* CuGaAsCl (I2_12_12_1), at 8 GPa: DFT (PBE) volume 19.8 Å³/atom
* Fe-Co compound FeCo7 (Fmmm), -1% biaxial strain in the (010) plane: DFT (PBE) volume 10.9 Å³/atom
* GaB3P4 (Cm): DFT (PBEsol) volume 13.4 Å³/atom
* Ta-Co compound TaCo3 (R-3m), -1.2% biaxial strain in the (0001) plane: PET-OMAD-S (machine-learned potential) volume 11.3 Å³/atom; vs lab value: unstrained TaCo3 (R-3m): volume = 12.21 Å³/atom (diffraction)
* Yb2SO (P4/mmm): DFT (r2SCAN) volume 17.7 Å³/atom
* La-Pt-Ga compound LaPt3Ga2 (P6/mmm): WC volume 18.2 Å³/atom
* AgLaNCl (R3m): DFT-LDA volume 19.2 Å³/atom
* potassium bismuth hafnium oxide KBiHf2O6 (Amm2), at 8 GPa: PET-OMAD-S (machine-learned potential) volume 13.3 Å³/atom
* rammelsbergite (NiAs2) (Pnnm), -0.8% biaxial strain in the (001) plane: DFT (r2SCAN) volume 16.1 Å³/atom; vs lab value: unstrained NiAs2 (Pnnm): volume = 16.29 Å³/atom (diffraction)
* Cu3AgI4 (P-43m): PET-OMAD-S+D3(BJ) (machine-learned potential) volume 27.0 Å³/atom
* hafnium zirconium selenide HfZr3Se8 (P-3m1), -0.8% biaxial strain in the (0001) plane: PBE+D3(BJ) volume 24.0 Å³/atom
* lithium manganese iron oxide Li2MnFeO4 (I-4m2), +1% uniaxial strain along [110]: PET-OMat-S (machine-learned potential) volume 9.3 Å³/atom
* GeBiSb3S7 (P3m1): rVV10 volume 24.8 Å³/atom
* Mg2SiO4 (P-3m1): PBE+D3 volume 10.7 Å³/atom; vs lab value: Mg2SiO4 (Pnma): volume = 10.34 Å³/atom (296 K, diffraction)
* strontium hafnium nickel antimonide SrHfNi2Sb4 (P4mm), at 2 GPa: DFT (PBE) volume 22.4 Å³/atom
* copper gallium iodide CuGaI4 (P2/m): r2SCAN+D3(BJ) volume 31.0 Å³/atom; vs lab value: CuGaI4 (I-4): volume = 35.91 Å³/atom (diffraction)
* rock-salt ScN: DFT (PBE) volume 11.5 Å³/atom; vs lab value: volume = 11.39 Å³/atom (diffraction)
* gold gallium aluminum sulfide Au2GaAlS4 (I-4), at 3 GPa: PET-MAD-S 1.6+D3(BJ) (machine-learned potential) volume 19.9 Å³/atom
* MgCdSSe (R3m), +1.5% uniaxial strain along [11-20]: DFT (PBEsol) volume 25.5 Å³/atom
* Pd6Ge2Si (P-6), -3.6% biaxial strain in the (0001) plane: PET-MAD-S 1.6 (machine-learned potential) volume 14.7 Å³/atom
* Sn2Si3Ge5 (I-4m2): MACE-MPA-0 (machine-learned potential) volume 24.4 Å³/atom
* magnesium zinc sulfide Mg6ZnS7 (R-3m), -1.5% uniaxial strain along [0001]: MACE-MPA-0 (machine-learned potential) volume 17.4 Å³/atom
* 21R-SiC, -3% uniaxial strain along [1-100]: DFT (PBEsol) volume 10.1 Å³/atom; vs lab value: unstrained SiC (P3m1): volume = 10.34 Å³/atom (diffraction)
* tin platinum sulfide SnPtS4 (Imma): PET-OMAD-S (machine-learned potential) volume 21.9 Å³/atom
* SbAlPAs (R3m): PET-OMat-S (machine-learned potential) volume 27.5 Å³/atom
* hexagonal Gd2O3 (P-3m1), +2.4% uniaxial strain along [0001]: rigid-ion Morse (force field) volume 15.1 Å³/atom; vs lab value: unstrained Gd2O3 (Ia-3): volume = 15.70 Å³/atom (diffraction)
* Ti4N4SO (Cm): DFT (PBEsol) volume 16.6 Å³/atom
* MgSnGe2O7 (C2): DFT (PBEsol) volume 12.3 Å³/atom
* molybdenum phosphide MoP (P6_3/mmc), -1.5% biaxial strain in the (10-10) plane: DFT (PBEsol) volume 13.9 Å³/atom; vs lab value: unstrained MoP (P-6m2): volume = 14.35 Å³/atom (diffraction)
* SnZnO2 (P4mm), at 1.5 GPa: r2SCAN+D3(BJ) volume 16.0 Å³/atom
* yttrium tantalum niobium oxide Y2TaNbO8 (C2): MACE-MPA-0 (machine-learned potential) volume 12.8 Å³/atom
* SnGeSi6 (P-42m): GFN1-xTB (tight binding) volume 23.3 Å³/atom